{"formula": "Hg3SSeTe", "sg": "P3m1", "xc": "r2SCAN", "min. optical phonon freq. at Γ (imag. as negative) [cm⁻¹]": 14.61}
{"formula": "CaC2-type lutetium dicarbide", "sg": "I4/mmm", "xc": "PET-OMAD-S (machine-learned potential)", "min. optical phonon freq. at Γ (imag. as negative) [cm⁻¹]": 297.6}
{"formula": "ScIn2GaO6", "sg": "R3", "xc": "MACE-MPA-0+D3(BJ) (machine-learned potential)", "min. optical phonon freq. at Γ (imag. as negative) [cm⁻¹]": 131.6}
{"formula": "YAlSi2O7", "sg": "C2/m", "xc": "MACE-MPA-0 (machine-learned potential)", "min. optical phonon freq. at Γ (imag. as negative) [cm⁻¹]": 53.31}
{"formula": "Al4Se3S", "sg": "P3m1", "xc": "PBE+D3(BJ)", "min. optical phonon freq. at Γ (imag. as negative) [cm⁻¹]": 22.29}
{"formula": "SnSiO4", "sg": "Cmmm", "case": "on the lattice of TiSiO4", "xc": "PBEsol", "min. optical phonon freq. at Γ (imag. as negative) [cm⁻¹]": -37.90, "mean high-frequency relative permittivity": 3.779, "long-wavelength refractive index n∞ averaged over polarisation directions": 1.944}
{"formula": "Ba3Al2In2", "sg": "Immm", "xc": "PET-MAD-S 1.6 (machine-learned potential)", "min. optical phonon freq. at Γ (imag. as negative) [cm⁻¹]": 45.87}
{"formula": "WTaSe4", "sg": "P-3m1", "xc": "rVV10", "min. optical phonon freq. at Γ (imag. as negative) [cm⁻¹]": 12.40}
{"formula": "RbMg2AsSe", "sg": "I-4m2", "case": "-1% biaxial strain in the (001) plane", "xc": "PBEsol+D3", "min. optical phonon freq. at Γ (imag. as negative) [cm⁻¹]": 49.15}
{"formula": "HfZrS2Se2", "sg": "P-3m1", "case": "+3% uniaxial strain along [1-100]", "xc": "PBE+D3(BJ)", "min. optical phonon freq. at Γ (imag. as negative) [cm⁻¹]": 27.84}
{"formula": "stannic selenide (SnSe2)", "case": "isolated sheet", "xc": "PBE", "min. optical phonon freq. at Γ (imag. as negative) [cm⁻¹]": 105.4}
{"formula": "Sc2O2Se", "sg": "I4/mmm", "xc": "PBE", "min. optical phonon freq. at Γ (imag. as negative) [cm⁻¹]": -29.35}
{"formula": "MgZnO2", "sg": "P-4m2", "case": "+2.4% biaxial strain in the (100) plane, other dimensions held", "xc": "rigid-ion Morse (force field)", "min. optical phonon freq. at Γ (imag. as negative) [cm⁻¹]": 194.8}
{"formula": "Ge3C", "sg": "P-4m2", "xc": "GFN1-xTB (tight binding)", "min. optical phonon freq. at Γ (imag. as negative) [cm⁻¹]": 78.81}
{"formula": "Ga3BP4", "sg": "R3m", "xc": "MACE-MPA-0+D3(BJ) (machine-learned potential)", "min. optical phonon freq. at Γ (imag. as negative) [cm⁻¹]": 64.52}
{"formula": "SiGe", "sg": "P3m1", "case": "at 2 GPa", "xc": "PBE", "min. optical phonon freq. at Γ (imag. as negative) [cm⁻¹]": 54.00}
{"formula": "B1 silver monochloride", "case": "+1.6% biaxial strain in the (111) plane", "xc": "GFN1-xTB (tight binding)", "min. optical phonon freq. at Γ (imag. as negative) [cm⁻¹]": 114.7}
{"formula": "Mg2MoN2F", "sg": "P-6m2", "xc": "PET-MAD-S 1.6 (machine-learned potential)", "min. optical phonon freq. at Γ (imag. as negative) [cm⁻¹]": 84.20}
{"formula": "Hf8O13", "sg": "R-3", "xc": "PBE", "min. optical phonon freq. at Γ (imag. as negative) [cm⁻¹]": -62.13}
{"formula": "Cd4InGaO6", "sg": "P2/m", "xc": "MACE-MPA-0 (machine-learned potential)", "min. optical phonon freq. at Γ (imag. as negative) [cm⁻¹]": -194.2}
{"formula": "hcp Ru", "sg": "P63/mmc", "xc": "r2SCAN", "min. optical phonon freq. at Γ (imag. as negative) [cm⁻¹]": 192.1}
{"formula": "lead zirconate titanate 50/50 (Pb2ZrTiO6)", "sg": "Pmm2", "expt.": "PbZr0.5Ti0.5O3 (alloy, P4mm): refractive index = 2.54 (film, ellipsometry at 633 nm); PbZr0.5Ti0.5O3 (perovskite, P4mm): electronic permittivity = 5.64 (film, spectroscopic ellipsometry)", "xc": "PBE", "min. optical phonon freq. at Γ (imag. as negative) [cm⁻¹]": 45.20, "mean high-frequency relative permittivity": 6.145, "long-wavelength refractive index n∞ averaged over polarisation directions": 2.479}
{"formula": "NbWCN", "sg": "Pmm2", "case": "-1.5% biaxial strain in the (010) plane", "xc": "PBEsol", "min. optical phonon freq. at Γ (imag. as negative) [cm⁻¹]": 208.8}
{"formula": "cubic perovskite potassium metaniobate", "case": "+2% biaxial strain in the (001) plane", "xc": "PBEsol", "remark": "doubtful", "min. optical phonon freq. at Γ (imag. as negative) [cm⁻¹]": -286.6}